Computed values

pyrochlore calcium pyrotantalate, -1% biaxial strain in the (001) plane by PBEsol => mean atomic volume 12.7 A^3/atom; vs lab value: unstrained Ca2Ta2O7 (Fd-3m): volume 12.67 Å³/atom (diffraction)
GdPd2In3 (P6/mmm) by HSE06 => mean atomic volume 21.4 A^3/atom